Computed values

Within PET-MAD-S 1.6 (machine-learned potential), A15 PdTi3 is found to have a volume of 16.1 Å³ per atom. In experiments on Ge2SrZn2 (I4/mmm), the resistivity is 53.6 μΩ cm (single crystal, in the basal plane, 295 K, four-probe). Ge2SrZn2 (C2/m) was studied in r2SCAN (remark: doubtful), where its resistivity at 300 K equals 59.0 μΩ cm. As4Ga2In5Sb3 (R3m) was studied in r2SCAN, where its energy of formation equals -0.29 eV per atom. Within PBEsol, InPt2Zn (Pmm2) ((010)-plane biaxial strain: +1%) (remark: without LO-TO splitting) is found to have a top optical phonon of 197 cm⁻¹. AlGa2P2Sb (Cm) ((100)-plane biaxial strain: +1%) was studied in r2SCAN (remark: without LO-TO splitting), where its top optical phonon equals 421 cm⁻¹. When Mo3Pt (Pm-3n) is measured, the volume is 15.50 Å³/atom (diffraction). A15 Mo3Pt (Pm-3n) was studied in LDA, where its volume equals 14.9 Å³ per atom. BaCaO4Sr2 (Cmmm) ((001)-plane biaxial strain: -0.8%) was studied in PBEsol, where its volume equals 16.7 Å³ per atom. Within r2SCAN, AsO3Y (R3m) is found to have a volume of 17.4 Å³ per atom. CuZn2Zr3 (P4/mmm) was studied in PBEsol, where its elastic constant C33 equals 138.7 GPa, its elastic constant C44 equals 52.69 GPa, its Poisson's ratio (Hill average) equals 0.380, its longitudinal speed of sound in a polycrystal equals 4.693 km/s, its transverse speed of sound in a polycrystal equals 2.067 km/s and its elastic Debye temperature equals 267.6 K. ScHfTaO6 (P42nm) was studied in r2SCAN, where its lattice constant a equals 4.789 Å, its lattice constant c equals 9.481 Å, its density equals 7.643 g/cm³, its mean distance to the nearest neighbour equals 2.013 Å, its shortest distance from Sc to its first shell of neighbours equals 2.098 Å and its longest distance from Sc to its first shell of neighbours equals 2.124 Å. PtRb2Se2 (Immm) ((100)-plane biaxial strain: +1.2%) was studied in HSE06, where its volume equals 30.4 Å³ per atom. Within r2SCAN, FeI4Li (I-4) is found to have a volume of 40.2 Å³ per atom. Experimentally, GeTe (Fm-3m) has a volume of 27.16 Å³/atom (diffraction). rhombohedral germanium monotelluride was studied in r2SCAN, where its volume equals 28.0 Å³ per atom. Ge2NbSi4Ta2 (C222) was studied in PBEsol, where its volume equals 14.8 Å³ per atom. Within PBEsol on HSE06 bands + spin-orbit coupling, YScAl2N4 (P2/m) (+1.2% biaxial strain in the (001) plane) is found to have an electron mobility at 300 K (mean over directions) of 312.1 cm²/(V s), an electron mobility at 300 K (in the strained plane, on average) of 312.9 cm²/(V s), an electron mobility at 300 K (normal to the strained plane) of 310.5 cm²/(V s), a hole mobility at 300 K (mean over directions) of 211.8 cm²/(V s), a hole mobility at 300 K (in the strained plane, on average) of 215.4 cm²/(V s) and a hole mobility at 300 K (normal to the strained plane) of 204.4 cm²/(V s). Within LDA, CsHg2 (Imma) is found to have a density of states within about 0.2 eV of the Fermi level of 0.676 states/eV per atom. Br6CdPb (R-3) was studied in SevenNet-l3i5 (machine-learned potential) (remark: without LO-TO splitting), where its top optical phonon equals 140 cm⁻¹. Within MACE-MPA-0 (machine-learned potential), Ba2PdAuP2 (P-6m2) (at 2 GPa) is found to have a lowest optical phonon at the zone centre (negative if imaginary) of 63.95 cm⁻¹. Within PBEsol, In2LaO6Sc (R-3) (-1.6% strain applied along the [11-20] axis) (remark: without LO-TO splitting) is found to have a top optical phonon of 587 cm⁻¹. Within PBEsol, Zr3RuCd2 (P4/mmm) (on the lattice of Ti3RuCd2) (remark: without LO-TO splitting) is found to have a top optical phonon of 264 cm⁻¹. Within MACE-MPA-0 (machine-learned potential), Si2TaTi (Immm) is found to have a lowest optical phonon at the zone centre (negative if imaginary) of 49.63 cm⁻¹. Within optB88-vdW, Cd2Sn2S3Se (R3m) is found to have a shear modulus (Hill average) of 25.92 GPa, a Young's modulus (Hill average) of 67.60 GPa, an elastic constant C11 of 92.00 GPa, an elastic constant C12 of 42.05 GPa and an elastic constant C13 of 41.53 GPa. Hg3SSe2 (P3m1) (8 GPa) was studied in HISS, where its computed smallest direct gap equals 0.484 eV. ZrCuSn (P-6m2) was studied in PET-OMat-S (machine-learned potential), where its elastic Debye temperature equals 335.9 K. BiN2F5 (Immm) was studied in r2SCAN+D3(BJ), where its lowest optical phonon at the zone centre (negative if imaginary) equals 45.44 cm⁻¹. Within PBE0-1/3, Cl2Fr2K2O (I4/mmm) is found to have a volume of 34.8 Å³ per atom. AlCLu3 (Pm-3m) (at the lattice parameters of Sc3AlC) was studied in HSE06, where its computed band gap equals 0.00 eV. Ag2Al3Ta (P4mm) was studied in AM05+SOC, where its density of states within about 0.2 eV of the Fermi level equals 0.442 states/eV per atom. CrCuNiS4 (I222) was studied in HSE06, where its density of states within about 0.4 eV of the Fermi level equals 0.373 states/eV per atom. In the lab, CdGa2S4 (I-4) shows a volume of 22.37 Å³/atom (diffraction). Within MACE-MPA-0 (machine-learned potential), cadmium thiogallate (CdGa2S4) is found to have a volume of 23.6 Å³ per atom. Measurements on CdTiO3 (R-3) find a highest zone-centre phonon of 694 cm⁻¹ (powder, Raman spectroscopy). Within r2SCAN+D3(BJ), CdTiO3 (cadmium titanium oxide) (R3c) (remark: without LO-TO splitting) is found to have a top optical phonon of 800 cm⁻¹. Al3Ga5Sb8 (R3m) was studied in HSE06, where its computed smallest direct gap equals 1.039 eV.